Calculated properties

SevenNet-0 (machine-learned potential) gives ZrCrGe in I4/mmm a highest zone-center phonon frequency of the computed cell of 316.5 cm-1.
DFT-r2SCAN predicts that MgHfPdIn in #216 has a density of 9.266 g cm⁻³, an average nearest-neighbor distance ⟨dNN⟩ of 2.911 Å, a cell parameter a of 6.724 Å and an avg. NN distance at the Hf site (8 neighbors) of 2.911 Å.
PET-OMat-S (machine-learned potential) predicts that Sn3Pb2Si3 in #156 (on the lattice of Sn3Ge2Si3) (remark: without LO-TO splitting) has a highest optical phonon frequency at Γ of 372 cm-1.
rSCAN predicts that VIr2Ga in Fm-3m has a magnetic moment per atom of 0.50 μB per atom.
DFT-HSE06 gives Ca3Be2Cu2As4 in P-3m1 a V/N of 19.2 Å3/atom.
DFT-PBEsol gives CsPbBr3 in #63 a static dielectric constant ε0 of 15.9. In the lab, CsPbBr3 (Pnma) shows a static permittivity of 20.5 (MHz dielectric measurement).
r2SCAN+rVV10 predicts that SnGeO4 in #109 has a V/N of 10.6 Å3/atom.
optPBE-vdW gives Ag2HgGeS3Te in #8 a ΔHf of -0.22 eV atom⁻¹.
HISS gives stannite Cu2ZnGeS4 in #121 (+0.8% uniaxial strain along [001]) a lowest zone-centre optic mode frequency (negative when imaginary) of 86.81 cm-1.
DFT-HSE06 predicts that CoZn3Te4 in #111 (remark: doubtful) has an electron effective mass m* of 1.52 m₀.
DFT-PBEsol gives YLuRu4Ge2Si2 in #38 an isotropic aggregate VP of 5.391 km/s, a transverse wave speed cT in a polycrystalline solid of 2.839 km/s and an elastic Debye temperature θD of 370.6 K.
DFT-PBEsol predicts that NbMoSi4 in #12 has a V/N of 13.9 Å3/atom.
DFT-PBEsol gives SrMg2Si2 in I4/mmm (on the lattice of BaMg2Si2) a 300 K lattice-scattering resistivity in the basal plane of 44.86 μΩ-cm, a 300 K lattice-scattering resistivity along c of 36.52 μΩ-cm, an electron-phonon interaction constant lambda of 0.349 and a mean free path of electrons at room temperature of 8.347 nm.
DFT (LDA) gives Mo2C in P-3m1 (remark: doubtful: it includes the strain energy of another functional's geometry) a ΔHf of -0.12 eV atom⁻¹. When Mo2C (phase not stated) is measured, the formation enthalpy is -11 kcal/mol (298 K, combustion calorimetry).
AM05 predicts that Cd3Hg2S4Te in #160 (remark: without LO-TO splitting) has a highest optical phonon frequency at Γ of 288 cm-1.
DFT-r2SCAN gives In2Al2N3As in #6 a cell parameter a of 5.904 Å, a lattice constant b of 3.368 Å, a c of 6.173 Å, a density of 5.426 g cm⁻³, an average nearest-neighbor distance ⟨dNN⟩ of 2.052 Å and a β (conventional cell) of 92.95 deg.
DFT-r2SCAN gives In in I4/mmm (-0.8% uniaxial strain along [110]) a resistivity ρ at 300 K of 10.7 μΩ-cm. When unstrained In (tetragonal, In type, I4/mmm) is measured, the resistivity is 8 μΩ cm.
PET-MAD-S 1.6 (machine-learned potential) predicts that In5AlP4As2 in P3m1 (+2.4% biaxial strain in the (0001) plane, other dimensions held) has a lowest zone-centre optic mode frequency (negative when imaginary) of 33.49 cm-1.
DFT-PBEsol gives V2Ru2PtAu3 in #69 a density of states within about 0.4 eV of the Fermi energy of 0.856 states/eV per atom, a spin polarization near the Fermi level of 53.36 %, a shear modulus (VRH average) of 106.2 GPa, a modulus of elasticity (Hill average) of 277.1 GPa, a highest zone-center phonon frequency of the computed cell of 236.3 cm-1 and a maximum local spin moment of 1.144 Bohr magnetons.
PET-MAD-S 1.6 (machine-learned potential) predicts that ScHfN2 in #166 has a shear modulus (VRH average) of 164.2 GPa, a modulus of elasticity (Hill average) of 394.8 GPa, a stiffness matrix element C11 of 434.4 GPa, a stiffness matrix element C12 of 106.1 GPa, a stiffness matrix element C13 of 122.5 GPa and a stiffness matrix element C33 of 418.1 GPa.
DFT-PBEsol gives YCuSn in #186 a ΔHf of -0.67 eV atom⁻¹.
HSE06+D3(BJ) gives gray As (-3% uniaxial strain along [11-20]) a calculated band-gap energy of 0.00 eV. In experiments on unstrained As (amorphous), the band gap is 1.18 eV (300 K).
DFT-PBEsol predicts that WNi4 in I4/m (-1.2% uniaxial strain along [110]) has a lowest zone-centre optic mode frequency (negative when imaginary) of 182.3 cm-1.
DFT-r2SCAN predicts that CsTaOBr3Cl in #1 has a density of 4.832 g cm⁻³, an average nearest-neighbor distance ⟨dNN⟩ of 2.443 Å, a cell parameter a of 3.965 Å, a lattice constant b of 6.950 Å, a c of 8.446 Å and an avg. NN distance (Cl) of 2.381 Å.